Computed values

AuLu3O6 [P-1], using the Lu3CuO6 cell parameters
functional: HSE06
calculated band gap Eg: 3.90 eV

brownmillerite In2Sr2O5 [Ima2], uniaxial strain ε = +1.6% along [100]
functional: DSH
calculated band gap Eg: 3.54 eV

LaBiO2Se [P21/m], +1.5% uniaxial strain along [001]
functional: DD-r²SCANH
calculated band gap Eg: 3.43 eV

WC-type ZrSe
functional: PBEsol
calculated band gap Eg: 0.00 eV

Ga3YN4 [Pmm2]
functional: TPSSh
calculated band gap Eg: 2.08 eV

AlInMgSe4 [I-4]
functional: HSE03
calculated band gap Eg: 2.62 eV

AlCo2Ge [P4/mmm]
functional: r2SCAN
calculated band gap Eg: 0.00 eV

TiGeO4 [Cmmm]
functional: LDA
calculated band gap Eg: 1.15 eV

rhombohedral TiBaO3, +1.6% equibiaxial strain in (11-20)
functional: WC
calculated band gap Eg: 2.58 eV
expt.: TiBaO3 (P4mm): band gap = 3.1 eV (undoped, approximate)

Fe7Al2 [P-3m1], at 6 GPa
functional: HSE06
remark: doubtful: the cell isn't fully relaxed
calculated band gap Eg: 0.00 eV

RbCs5Cl2Br4 [C2/m]
functional: vdW-DF2
calculated band gap Eg: 3.88 eV

ReWTa4 [P4/mmm]
functional: PBEsol
calculated band gap Eg: 0.00 eV

AlP [P42/mnm], +1% biaxial strain in the (100) plane
functional: BEEF-vdW
calculated band gap Eg: 1.90 eV
expt.: unstrained AlP (F-43m): band gap = 2.45 eV (300 K, indirect)

Cu3P [Pm-3m]
functional: HSEsol
calculated band gap Eg: 1.24 eV

InAl2PAs2 [I-4m2], -1% uniaxial strain along [110]
functional: HSE06
calculated band gap Eg: 1.97 eV

NiAs-type MgSe [P6_3/mmc]
functional: HSE06
calculated band gap Eg: 3.35 eV
expt.: MgSe (zinc blende, F-43m): band gap = 4.05 eV (300 K)

AsF4 [P1], P = 4.5 GPa
functional: HSE06+D3(BJ)
calculated band gap Eg: 6.62 eV

Fe2Na2OTe2 [I4/mmm]
functional: PBEsol+DMFT
calculated band gap Eg: 0.26 eV

HfAlNaO4 [I-4], using the NaAlVO4 cell parameters
functional: HSE06
calculated band gap Eg: 6.07 eV

Tl2Ga2Se3Te [R3m], +2.4% biaxial strain in the (0001) plane, other dimensions held
functional: r²SCAN+D3(BJ)-ATM
calculated band gap Eg: 0.21 eV

Au4Pt [I4/m], +1.5% equibiaxial strain in (100)
functional: HSE06
calculated band gap Eg: 0.00 eV

ZrTi3Ag4 [P4mm]
functional: HSE06
calculated band gap Eg: 0.00 eV

TiSe2 [P6_3mc]
functional: LDA
calculated band gap Eg: 0.00 eV
expt.: TiSe2 (1T, normal state (1x1x1), P-3m1): band gap = 0.08 eV (300 K, ARPES)

ordered Ga0.5Al0.5BAs2 [Amm2]
functional: Hartree-Fock+SOC
calculated band gap Eg: 6.61 eV

Ti2Zr3Zn [P4/mmm], using the MgZr3Ti2 cell parameters
functional: HSE06
calculated band gap Eg: 0.00 eV

BaB2ZrS3O3 [P1]
functional: PBE0-1/3
calculated band gap Eg: 4.76 eV

AlBiSe [P21/m]
functional: LDA
calculated band gap Eg: 0.49 eV

SbSO3F [P2_1/m]
functional: r²SCANh+SOC
calculated band gap Eg: 4.92 eV

ordered Sn0.2Ge0.1Si0.7 [R3m]
functional: PBEsol+SOC
calculated band gap Eg: 0.00 eV

SrAg2Zn [R3m]
functional: r2SCAN
calculated band gap Eg: 0.00 eV

B4PAsSb2 [R3m], uniaxial strain ε = +1% along [11-20]
functional: mBJ
calculated band gap Eg: 0.91 eV

IrCoLa2Ge2 [P-4m2]
functional: PBEsol+SOC
calculated band gap Eg: 0.00 eV